First-principles data

trigonal In2Ca2S5 (space group P-3m1, trigonal), +1.6% biaxial strain in the (0001) plane by HSE06+D3 → computed band gap E_g 1.57 eV
Ta2WN3 (space group P-62c) by OFR2 → formation energy from the elements -0.95 eV/atom
orthorhombic ordered Ge0.5Si0.5O2 (space group Cmmm, orthorhombic), +1% biaxial strain in the (001) plane by DFT-PBEsol → frequency of the lowest Γ-point optical mode (negative values denote imaginary frequencies) 184.8 cm^-1, directionally averaged lattice thermal conductivity κ_L at room temperature 42.26 W m⁻¹ K⁻¹, orientation-averaged phonon thermal conductivity at room temperature for isotopically pure material 44.03 W m⁻¹ K⁻¹
cubic PtPdCa2 (space group Fm-3m, cubic) by OFR2 → V/N 20.6 A^3/atom
orthorhombic AlGaS3 (space group Cmc21, orthorhombic) by MACE-MPA-0+D3(BJ) (machine-learned potential) → formation energy from the elements -0.98 eV/atom
monoclinic SbO2F (space group Cc, monoclinic) by rVV10 → average Sb-site bond length (4 nearest neighbors) 1.955 angstrom
cubic PtMoVTi (space group F-43m, cubic) by RPA@r²SCAN → formation energy from the elements -0.45 eV/atom
CsRb2TlCl6 (space group R3) by WC → average electron effective mass 1.12 m_e
tetragonal InLa3O (space group P4/mmm, tetragonal) by MACE-MPA-0 (machine-learned potential) → elastic modulus C44 38.64 GPa, VRH Poisson's ratio 0.292, aggregate compressional wave velocity V_P 3.633 km/s, polycrystalline transverse sound velocity 1.967 km/s, Debye temperature Θ_D from the average sound velocity 221.1 K
1T-MnSe2 (space group P-3m1, trigonal), +2.25% biaxial strain in the (0001) plane by rVV10 (remark: without LO-TO splitting) → top zone-centre optical mode 259 cm^-1
H4PbNCl3 (space group R3), at 4 GPa by GW (G0W0@PBE) → computed lowest direct bandgap 4.157 eV
trigonal Ga2InN3 (space group P3m1, trigonal) by DFT-PBEsol (remark: without LO-TO splitting) → top zone-centre optical mode 708 cm^-1
monoclinic PtSn2S3Se3 (space group Cm, monoclinic), at 1 GPa by r²SCAN+rVV10 (remark: without LO-TO splitting) → top zone-centre optical mode 332 cm^-1
wurtzite CdS (space group P63mc, hexagonal) by PET-OMat-S (machine-learned potential) → V/N 26.2 A^3/atom; vs measured: volume = 25.12 Å³/atom (diffraction)
tetragonal AlCoPt2 (space group P4/mmm, tetragonal) by HSE12 (remark: without LO-TO splitting) → top zone-centre optical mode 254 cm^-1
tetragonal GaNi2Ag (space group P4/mmm, tetragonal) by PET-OMat-S (machine-learned potential) → elastic modulus C44 86.94 GPa, VRH Poisson's ratio 0.315, aggregate compressional wave velocity V_P 4.920 km/s, polycrystalline transverse sound velocity 2.556 km/s, Debye temperature Θ_D from the average sound velocity 360.1 K